DFT results

Formula & Space group & Case & measured & Functional & Magnetic moment per atom [μ_B/atom] \\
\hline
MnFe$_2$Al & R-3m, rhombohedral & +2% biaxial strain in the (11-20) plane & unstrained MnFe2Al (L2_1, Fm-3m): saturation moment per atom 0.395 μB & revPBE & 0.00 \\
NiIBr & R3m, rhombohedral & - & - & DFT-LDA & 0.65 \\
MoReTe4 & P-6m2 & - & - & LDA (VWN) & 0.00 \\
Fe$_4$VC$_2$P & I4/mcm, tetragonal & - & - & DFT (PBE) & 0.49 \\
Fe$_2$AlB$_2$ MAB phase & - & - & saturation moment per atom 0.5 μB (orthorhombic AlFe2B2 type, powder, SQUID magnetometry) & AM05 & 0.48 \\
RuIr$_2$Co & C2/m, monoclinic & -1.6% biaxial strain in the (001) plane & - & BLYP & 0.26 \\
LiMn4Co3O12 & Im-3 & - & - & PBE+U & 1.00 \\
RhCo$_4$Ag & P-6, hexagonal & - & - & revPBE & 1.33 \\
Fe$_2$PtPd$_3$Ni$_2$ & Pmm2, orthorhombic & - & - & PW91 & 1.13 \\
PrTiO$_3$ & R-3c, rhombohedral & +2% biaxial strain in the (0001) plane & unstrained PrTiO3 (phase not stated): saturation moment per atom 0.1 μB (4.2 K, net moment of non-collinear magnetic structure, magnetization) & DFT (PBE) & 0.52 \\
RuFe & Pm-3m, cubic & - & - & vdW-DF-cx & 1.46 \\
Cu2Sb-type diiron arsenide & - & +0.75% biaxial strain in the (001) plane & - & DFT (PBE) & 1.11 \\